DFT results

DFT-PBEsol predicts that 3R-AgNiO₂ has a maximum atomic magnetic moment μ_max of 0.59 μ_B, a saturation magnetisation μ_0M_s of 0.00 T, a magnitude of the spin polarisation P at the Fermi energy of 0.00 % and a min(E_non-FM) − EFM of -11 meV per magnetic atom. Experimentally, AgNiO2 (2H delafossite, charge-ordered tripled cell, P6322) has an ordered moment of 1.552 μB (for Ni, 4 K, neutron powder diffraction). DFT (r2SCAN) gives the (202̄1) face of Ta₂N (P3̄1m) a surface energy of 2.95 J m-2. r²SCAN+rVV10 gives KLiTlMgSbSe4 (R3m) a V/N of 26.6 A^3/atom. DFT (r2SCAN) gives CaNiGe₂ (Cmcm) a bulk modulus of 85 GPa. DFT (r2SCAN) gives the (310) face of body-centered cubic Ba a surface energy of 0.36 J m-2. DFT (r2SCAN) predicts that SrLa₂ZnO₅ (I4/mcm) (spin polarization neglected) has a heat of formation of -3.05 eV/atom. r²SCAN+rVV10 gives BaPt (P6₃/mmc) a V/N of 29.9 A^3/atom. Experimentally, it has a volume of 30.01 Å³/atom (293 K, diffraction). hybrid DFT (HSE06) predicts that CsLi4AlAs2S (Cmce) has a calculated Eg of 2.08 eV. a Pourbaix diagram (r²SCAN, with tabulated energies of ions and oxides) predicts that Zr₄Cu₄In₃Sn (P4̄3m) (pH: 7) has a Pourbaix decomposition energy at pH 7 and 0 V of 1.82 eV/atom, a mole fraction of constituent elements other than O and H leached or evolved as gas at 0 V, pH 7 of 0.00 % and a volume of oxygen-bearing solid decomposition products relative to the original volume at 0 V and pH 7 of 1.5. r²SCAN+rVV10 predicts that Cs2Rb2CaIn2As4 (Pccm) has a magnetic moment per atom of 0.00 μ_B/atom. r²SCAN+rVV10 predicts that the (131) face of Bi₂SeS₃ (Cmc2₁) has a surface energy of 0.47 J m-2. r²SCAN+rVV10 predicts that Ba₅Ru₂O₉I₂ (R3̄m) has a rigidity modulus of 25 GPa and a Young's modulus of elasticity of 60 GPa. r²SCAN+U+rVV10 predicts that CaCu3O4 (Pm-3n) has a magnetic moment per atom of 0.00 μ_B/atom. DFT (r2SCAN) predicts that RuSbS (P2₁/c) has a bulk modulus of 143 GPa. DFT (r2SCAN) predicts that Mo5N3 (P63/mmc) has a calculated Eg of 0.00 eV. DFT (r2SCAN) gives the (112̄1) face of SrPt₃Al₂ (P6/mmm) an E_vac − EF of 3.96 eV.